DFT results

TaNb10 [C2/m], (001) surface, 14.1 Å film by hybrid DFT (HSE06) (remark: doubtful: it includes the strain energy of another functional's geometry) => surface energy γ 2.40 J m⁻²
TaNbW<sub>2</sub> [Fm-3m, no. 225], (110) face, 6.8 Å thin film by hybrid DFT (HSE06) => WF 4.89 eV
RhTeBr [C2/m, no. 12] by HISS+SOC => calculated bandgap energy 1.82 eV
YbNi<sub>2</sub>Si<sub>2</sub> [I4/mmm, no. 139], (100) face, 5.8 Å thin film by hybrid DFT (HSE06) (remark: doubtful: it includes the strain energy of another functional's geometry) => surface energy γ 1.48 J m⁻²
Au3InBi2 [C2/m] by DFT (r2SCAN) (remark: doubtful) => mean density of states in a window of roughly ±0.4 eV centred on E<sub>F</sub> 0.302 states/eV per atom
RhCoZnSn [F-43m, no. 216], (110) face, 4.3 Å thin film by DFT (PBEsol) => surface energy γ 1.49 J m⁻²
lithium carbonate [P6<sub>3</sub>/mcm, no. 193], magnesium-for-lithium substitution (MgLi), 1/12 substitution by DFT (LDA) => calculated largest energy gap near the Fermi level 3.630 eV, calculated energy gap between occupied and unoccupied states 0.000 eV [experiment: undoped Li2CO3 (C2/c): optical gap 7.5 eV (roughly, between 7.1 and 7.6 eV by the onset's assumed shape, at 295 K, by reflection electron energy loss spectroscopy)]
chromium dibromide [P4<sub>2</sub>/mnm, no. 136] by SevenNet-0 (machine-learned potential) => volume 29.7 Å3/atom
Ag<sub>3</sub>VS<sub>3</sub>Se [R3m, no. 160], cadmium-for-silver substitution (Cd<sub>Ag</sub>), 1/12 substitution by DFT (r2SCAN) => calculated largest energy gap near the Fermi level 0.264 eV, calculated energy gap between occupied and unoccupied states 0.264 eV
211 MAX phase vanadium aluminum carbide, manganese-for-vanadium substitution (Mn<sub>V</sub>), 1/16 substitution by AM05 => mean density of states in a window of roughly ±0.4 eV centred on E<sub>F</sub> 0.591 states/eV per atom
ZrIrP [P-62m, no. 189] by DFT (PBEsol) => mean density of states in a window of roughly ±0.2 eV centred on E<sub>F</sub> 0.703 states/eV per atom, Hill-averaged shear modulus G<sub>H</sub> 79.60 GPa, Hill-averaged Young's modulus 214.4 GPa, second-order elastic constant C<sub>11</sub> 364.8 GPa, second-order elastic constant C<sub>12</sub> 170.4 GPa, second-order elastic constant C<sub>13</sub> 180.7 GPa
MoPt<sub>2</sub> [Immm, no. 71], (100) face, 5.5 Å thin film by hybrid DFT (HSE06) => calculated bandgap energy 0.00 eV
SrLaIr<sub>2</sub>Ga<sub>2</sub> [P-3m1, no. 164], (11-20) face, 8.6 Å thin film by r2SCAN+rVV10+SOC => calculated bandgap energy 0.00 eV
SrPd<sub>2</sub>Si<sub>2</sub>, (100) thin film, approximately 8 Å thick, with Cu on the outermost Pd sites by hybrid DFT (HSE06) => WF 3.81 eV
Ta<sub>2</sub>Ni<sub>3</sub> [P4/nmm, no. 129], (100) face, 7.8 Å thin film by DFT (r2SCAN) => WF 4.15 eV
β1-Cu<sub>3</sub>Al by hybrid DFT (HSE06) => mean density of states in a window of roughly ±0.4 eV centred on E<sub>F</sub> 0.220 states/eV per atom